Simulation summary

Calculations on the (10$\bar{1}$1) face of SnBr$_2$ (tin dibromide) (P6$_3$/m) (8.1 Å thick) with HSE12s yield a calculated direct gap E$_g$,dir of 3.661 eV. In the lab, bulk SnBr2 (Pnma) shows a band gap of 3.4 eV (powder, 300 K, diffuse reflectance).
Calculations on the V$_{Na}^{0}$ defect (site 3 of 3) in Na$_2$SO$_3$ (disodium sulfite) (P$\bar{3}$) (36-atom supercell) with HSE yield a calculated largest spacing between adjacent energy levels near the Fermi level of 4.671 eV, a calculated occupied-unoccupied gap of 1.761 eV, a net spin magnetization integrated over the cell of 1 Bohr magnetons and a largest atomic spin magnetic moment of 0.141 Bohr magnetons.
Calculations on the Mn$_{Co}$ defect in PtCoO$_2$ delafossite (on 1 of 7 sublattice sites) with GGA-PBEsol (remark: doubtful) yield an energy of substitution of -0.87 eV.
Calculations on MoPt$_5$ (Cmmm) with r²SCAN yield a volume per atom of 15.3 Å³/atom.